We ran GFN1-xTB (tight binding) on rock salt VC (Fm-3m) and found that its volume is 8.8 Å³ per atom. In the lab, VC (Fm-3m) shows a volume of 9.14 Å³/atom (diffraction).